At the HSE level, K2MnO2 in Ibam shows an atomic volume of 17.5 Å³/atom. According to r2SCAN+U, Cr₂VO₄ in I4₁md has an atomic volume of 10.8 Å³/atom. According to r²SCAN, Co₂Cu in P3̄m1 has an atomic volume of 11.0 Å³/atom. According to GGA-PBE, cubic CsSnCl₃ in Pm3̄m has an atomic volume of 35.7 Å³/atom. In experiments on CsSnCl3 (Pm-3m), the volume is 33.35 Å³/atom (diffraction). At the r2SCAN+rVV10 level, Fe2BeSi2 in P4/mmm shows an atomic volume of 11.1 Å³/atom. At the r²SCAN level, Y₂GaGe₂ in P4/mbm shows an atomic volume of 21.8 Å³/atom. According to r2SCAN+U, TmCrO3 in Pnma has an atomic volume of 10.6 Å³/atom. At the r2SCAN+rVV10 level, Ra₂HgBr₆ in Fm3̄m shows an atomic volume of 32.4 Å³/atom. According to r²SCAN, ZnTe in P6₄22 has an atomic volume of 25.9 Å³/atom. Experiment gives ZnTe (F-43m) a volume of 28.22 Å³/atom (diffraction). According to r²SCAN, Cu₂MnFeS₄ in Cm has an atomic volume of 18.5 Å³/atom. According to r²SCAN, Hf₄Fe₂In₃Sn₂ in P2/m has an atomic volume of 20.1 Å³/atom. According to r²SCAN, Y₂Ni₂Sn in Immm has an atomic volume of 19.8 Å³/atom. According to GGA-PBE, MgS₂O₇ in P1̄ has an atomic volume of 14.1 Å³/atom. At the r²SCAN level, Mn3Ac2O9 in P-3m1 shows an atomic volume of 11.9 Å³/atom. According to r²SCAN, ScFeRu₃Si₃ in R3̄m has an atomic volume of 12.7 Å³/atom. At the HSE level, K3FeTe2O9 in P63/mmc shows an atomic volume of 13.2 Å³/atom. At the r²SCAN level, TiTaGaC in P6₃mc shows an atomic volume of 13.9 Å³/atom. According to r²SCAN, Sr₆Sn₂Ge in P6̄2m has an atomic volume of 36.9 Å³/atom. According to r²SCAN, Pd₂Cu₄Sn in P4/nmm has an atomic volume of 14.2 Å³/atom. According to GGA-PBE, LiCo₂Ge in Fm3̄m has an atomic volume of 11.0 Å³/atom. Measurements on it find a volume of 11.41 Å³/atom (diffraction). According to r²SCAN, GdPtZn₂ in I4/mmm has an atomic volume of 17.3 Å³/atom. At the r2SCAN+D4 level, (PCl₄)(ICl₂) in P4̄2₁m shows an atomic volume of 30.9 Å³/atom. According to r²SCAN, Ni₃Fe₃Nb₂O₁₂ in P1 has an atomic volume of 10.4 Å³/atom. At the r²SCAN level, SrNiSi₂ in Cmcm shows an atomic volume of 18.2 Å³/atom.